Computed values

At the r2SCAN+rVV10 level, the (100) facet of Tl3S2 [Pm, No. 6] shows an E_surf of 0.35 J/m^2.
According to diffusion Monte Carlo on cohesion (with LDA's fixed nodes), Rb2Te [P63/mmc, No. 194] has a diffusion Monte Carlo cohesive energy of 2.51 eV per atom.
At the HSE06 hybrid DFT level, Na2Te2O7 [Imma] shows a calculated smallest direct band-gap energy Eg,dir of 2.71 eV.
At the r2SCAN meta-GGA level, ZnNi3B2 [C2/m, No. 12] shows a density of 7.93 g/cm³, an energy relative to competing phases of -14 meV/atom, an energy of cohesion of 4.93 eV per atom and a Fermi-level density of states of 0.31 per eV per atom.
At the r2SCAN meta-GGA level, L12 ScAl3 [Pm-3m] shows a mean atomic volume of 17.1 A^3/atom.
At the r2SCAN meta-GGA level, the (130) surface of Zr3ZnN [Cmcm] shows an E_surf of 1.80 J/m^2.
According to r2SCAN meta-GGA, HfO2 [P42/nmc, No. 137] has a density of 10.50 g/cm³, an energy relative to competing phases of 48 meV/atom and an energy of cohesion of 7.77 eV per atom. Experiment gives HfO2 (monoclinic, P21/c) a cohesive energy of 7.81 eV per atom (atomization enthalpy at 298 K, thermochemical cycle). Experiment gives HfO2 (tetragonal, P42/nmc) a density of 10 g/cm³ (high-temperature form).
At the r2SCAN meta-GGA level, CoY4 [Fdd2, No. 43] (remark: the magnetic order is undecided) shows a magnetic moment per atom of 0.17 μB per atom.
At the r2SCAN+U level, Li5Cu6P8O28 [P-1, No. 2] shows an E_form of -2.13 eV per atom.
According to r2SCAN meta-GGA, AlNb3C2 [P63/mmc, No. 194] has a density of 6.79 g/cm³, an energy relative to competing phases of 0 meV/atom, an energy of cohesion of 6.99 eV per atom and a Fermi-level density of states of 0.24 per eV per atom.
According to r2SCAN+rVV10, CdPb2O2Cl2 [C2/m, No. 12] has a density of 6.97 g/cm³, an energy relative to competing phases of -30 meV/atom and an energy of cohesion of 3.67 eV per atom.
At the r2SCAN meta-GGA level, Rh4Ca3Ge13 [Pm-3n, No. 223] shows a mean atomic volume of 18.4 A^3/atom.
According to r2SCAN meta-GGA, the (001) facet of Fe2Bi5O12 [C2/m, No. 12] (remark: perhaps lowered by a distortion) has an E_surf of 0.29 J/m^2.
At the r2SCAN meta-GGA level, PtMgO3 [R3c, No. 161] shows a density of 8.46 g/cm³, an energy relative to competing phases of 21 meV/atom and an energy of cohesion of 4.76 eV per atom.
According to a test of r2SCAN+U's magnetic order (no splitting calculated), V4Ni2O9 [Cc, No. 9] (remark: not an altermagnet) has a HSE06-calculated average altermagnetic (AM) splitting of opposite-spin bands of 0.000 eV.
At the r2SCAN meta-GGA level, the (211) facet of AlCoCsF6 [Imma, No. 74] (remark: may be polar) shows an E_surf of 0.66 J/m^2.
At the r2SCAN+rVV10 level, TlSe-type InGaSe2 [I4/mcm] shows an E_form of -0.58 eV per atom.
According to the RPA on formation and cohesion (on r2SCAN's orbitals), B27 TiSi (remark: from hcp Ti) has a compound formation energy from RPA total energies of -0.69 eV per atom. When it is measured, the formation enthalpy is -145 kJ/mol (direct reaction calorimetry).
According to r2SCAN+U, NbFeO4 [C2/m, No. 12] has a mean atomic volume of 12.8 A^3/atom. When it is measured, the volume is 12.11 Å³/atom (diffraction).
At the r2SCAN meta-GGA level, Bi6IO12 [R-3] shows a density of 8.65 g/cm³, an energy relative to competing phases of 47 meV/atom and an energy of cohesion of 3.64 eV per atom.
At the r2SCAN+DMFT at 600 K with J = 0.9 eV and a fixed double counting level, Ga2Co3Mn3 [R3m, No. 160] (j: 0.9, double counting: fixed, bands: r2scan, kelvin: 600) shows a relative DMFT spectral weight of the magnetic ions at the poorer gap edge (taken as 0 for no gap or a gap set by a wide band) of 0.00 %.
At the r2SCAN meta-GGA level, Na2Se [P63/mmc, No. 194] shows a magnetic moment per atom of 0.00 μB per atom.
At the r2SCAN, harmonic level, Ta2Sr3O7 [I4/mmm, No. 139] shows a min. optical phonon freq. at Γ (DFT-r2SCAN, neg. if imag.) of 70 cm^-1, a highest Γ-point phonon frequency without LO-TO splitting (r2SCAN) of 644 cm^-1, a minimum r2SCAN phonon frequency at cell-doubling zone-boundary points (negative if imaginary) of -26 cm^-1, a softest unstable phonon frequency calculated with the r2SCAN functional (negative, or 0 if there is none) of -26 cm^-1 and a maximum phonon frequency (r2SCAN) of 777 cm^-1.
According to r2SCAN+DMFT at 600 K with U = 6.6 eV, J = 1 eV and a fixed double counting, paramagnetic, kagome Fe3Sn2 [R-3m] (u: 6.6, j: 1.0, double counting: fixed, bands: r2scan, kelvin: 600) has a gap in the paramagnetic DMFT spectral function of 0.0 eV, a largest long-lived local moment of the paramagnet along a single axis from dynamical mean-field theory of 1.92 μB and a maximum DMFT instantaneous local moment √⟨m_z²⟩ of 2.424 μB.